First-principles data

formula; space group; case; method; remark; result; observed
Ta4AlGeC2; P-6m2, no. 187; -; LDA; -; average DOS within approximately ±0.2 eV of the Fermi level 0.350 states/eV per atom; -
NaLaSn2O6; P4/mmm, no. 123; -; MACE-MPA-0 (machine-learned potential); without LO-TO splitting; highest phonon wavenumber at q = 0 (without LO–TO splitting) 732 cm⁻¹; -
Mo3CrN4; C2/m; +0.5% uniaxial strain along [0001]; PBEsol; -; magnetization M 0.00 μ_B/atom; -
cubic barium metatitanate; -; +1.6% biaxial strain in the (001) plane, other dimensions held; r2SCAN; -; "mean nearest-neighbor separation 2.180 Å; smallest first-neighbour distance of barium 2.847 Å; maximum first-shell bond length around barium 2.869 Å"; -
InCu3O2; R-3m, no. 166; +3.6% biaxial strain in the (0001) plane; LDA; -; volume 15.2 Å³ per atom; -
Ni; Fm-3m; -; PBEsol; -; "single-crystal elastic constant C12 185.2 GPa; single-crystal elastic constant C44 151.8 GPa; largest atomic spin magnetic moment 0.659 μ_B; ν_VRH 0.294; aggregate compressional wave velocity V_P 6.349 km/s; aggregate shear-wave velocity V_S 3.430 km/s"; C12 153 GPa (fcc), C44 124.2 GPa (single crystal, 298 K), ordered moment 0.6 μB (fcc, for Ni, 0 K, neutron diffraction), Poisson's ratio 0.31 (293 K), longitudinal speed of sound 5.63 km/s (293 K, isotropic solid), transverse speed of sound 3 km/s (isotropic)
lead aluminate (PbAl2O4); Ama2, no. 40; -; MACE-MPA-0 (machine-learned potential); -; volume 14.8 Å³ per atom; volume 14.14 Å³/atom (diffraction)
TaNbWC3; I4mm, no. 107; -; PBE; -; ΔH_f -0.35 eV/atom; -
Zn2SeTe; P3m1; -; vdW-DF-C09; -; volume 25.3 Å³ per atom; -
Mo2Cr3Ge3C; P63/mcm, no. 193; -; PBE; -; "lattice parameter a 7.278 Å; lattice parameter c 5.260 Å"; -
hafnium(II) bromide (HfBr2); -; nanosheet; LDA; -; hole conductivity effective mass (directional harmonic mean) 0.827 m₀; -
GeC7; P-43m, no. 215; -; PBE; -; volume 7.2 Å³ per atom; -
Cs2Al2SO3; R-3m, no. 166; -0.75% biaxial strain in the (0001) plane; PBE; -; (0001) out-of-plane strain 0.423 %; -
Sn4Ge3Pb3; Imm2, no. 44; -; MACE-MPA-0 (machine-learned potential); -; lowest Γ-point phonon frequency excluding acoustic modes (imaginary reported as negative) 14.15 cm⁻¹; -
silver monoiodide (AgI); Fm-3m, no. 225; -; GFN1-xTB (tight binding); -; volume 28.9 Å³ per atom; AgI (P6mm): volume 34.45 Å³/atom (diffraction)
cubic CsSnBr3; Pm-3m; -1.2% biaxial strain in the (111) plane; PBEsol; -; "lattice parameter a 5.738 Å; mass per unit volume 4.321 g/cm^3; mean nearest-neighbor separation 3.099 Å; smallest first-neighbour distance of bromine 2.869 Å; maximum first-shell bond length around bromine 2.869 Å; (111) out-of-plane strain 1.597 %"; unstrained CsSnBr3 (cubic perovskite, Pm-3m): a = 5.803 Å (300 K, powder XRD)
CsYHgSe3; Cmcm, no. 63; +2% biaxial strain in the (001) plane; r2SCAN; -; "lattice parameter a 4.358 Å; lattice parameter b 16.47 Å; lattice parameter c 11.06 Å; mass per unit volume 5.514 g/cm^3; mean nearest-neighbor separation 2.875 Å; smallest first-neighbour distance of mercury 2.598 Å"; "CsYHgSe3 (Cmcm): a = 4.223, b = 15.839, c = 10.997 Å (153 K, diffraction, on the paper's own axes); unstrained CsYHgSe3 (orthorhombic, Cmcm): density 5.954 g/cm³ (calculated from X-ray cell)"
Cd2HgF6; P-3m1, no. 164; -; LDA; -; hole conductivity effective mass (directional harmonic mean) 2.990 m₀; -
HfSi3C2Ge2; P3m1; at 12 GPa; PBE; -; "lattice parameter a 3.102 Å; mass per unit volume 6.389 g/cm^3; mean nearest-neighbor separation 2.075 Å; smallest first-neighbour distance of hafnium 2.199 Å; maximum first-shell bond length around hafnium 2.199 Å; dilatation ΔV/V -8.365 %"; -
EuNi9As5; P63/mmc, no. 194; -; PBE+U; -; ΔH_f -0.43 eV/atom; -
Ge3Si3N8; C2; -; PET-OMat-S (machine-learned potential); -; bulk modulus B 216 GPa; -
In6GaAlN8; P3m1; -3% uniaxial strain along [0001]; PBEsol; -; electron effective mass m* 0.06 m₀; -
Pb2Zn2S3Se; P3m1, no. 156; -; PBEsol; -; volume 26.3 Å³ per atom; -
cubic perovskite yttrium monoaluminate; -; -; SevenNet-0 (machine-learned potential); -; bulk modulus B 197 GPa; YAlO3 (GdFeO3-type perovskite, Pnma): bulk modulus 192 GPa (isothermal, from high-pressure compression)
ordered In0.5Ga0.5S; -; nanosheet; PBEsol; -; calculated E_g (direct) 2.157 eV; -
Zn4STe3; Pmm2; -; PBEsol; -; ΔH_f -0.47 eV/atom; -
Sn2PtS5Se; Cm, no. 8; -; PBE+D3(BJ); -; calculated E_g (direct) 1.150 eV; -
CdGa2S4; Fd-3m; -; SCAN; -; volume 20.1 Å³ per atom; CdGa2S4 (I-4): volume 22.37 Å³/atom (diffraction)
LaIrGe; I41md, no. 109; -; PBEsol; -; volume 22.1 Å³ per atom; -
In3Al2GaSe6; -; nanosheet, +1.5% biaxial strain in its plane; PET-MAD-S 1.6+D3(BJ) (machine-learned potential); -; "strain-induced change in total energy 3.786 meV atom⁻¹; average in-plane stress (tensile positive) 1.198 N/m"; -
Si2CGe; Pm, no. 6; +2.4% uniaxial strain along [001]; GFN1-xTB (tight binding); -; "average DOS within approximately ±0.2 eV of the Fermi level 0.071 states/eV per atom; strain-induced change in total energy 4.971 meV atom⁻¹; applied uniaxial stress (σ > 0 for tension) 3.862 GPa"; -
Ni3Ag3Sn2; Pmm2, no. 25; -; MACE-MPA-0 (machine-learned potential); -; "Hill shear modulus 26.26 GPa; aggregate Young's modulus Y (VRH) 72.23 GPa"; -